Calculated properties

compound	space group	expt.	method	atomic volume [A^3/atom]
Mn3Fe	Immm	-	r2SCAN	12.6
pyrochlore scandium disilicate	-	Sc2Si2O7 (C2/m): volume 11.47 Å³/atom (diffraction)	HSE06	9.1
Y2TeS	R3m	-	r2SCAN	25.0
lithium magnesium hydride Li2MgH4	Cmmm, no. 65	-	r2SCAN	10.1
MgFeGe2O6	C2/c, no. 15	-	r2SCAN+U	11.2
Nd2Ti3O8I2	Pbcn, no. 60	-	r2SCAN+rVV10	16.4
Hf2NiAl8 intermetallic	P4/mmm, no. 123	-	r2SCAN	16.2
SrSi3	I4/mmm	-	r2SCAN	20.5
Rb3Mn2F7	I4/mmm	-	r2SCAN+U	16.7
α-lithium aluminum oxide	R-3m, no. 166	LiAlO2 (P41212): volume 10.52 Å³/atom (diffraction)	r2SCAN	8.0
lithium tin chloride Li2SnCl6	P-31m, no. 162	-	r2SCAN+rVV10	21.0
Cs2Ti4O9 (cesium tetratitanate)	C2/m, no. 12	-	HSE06	15.1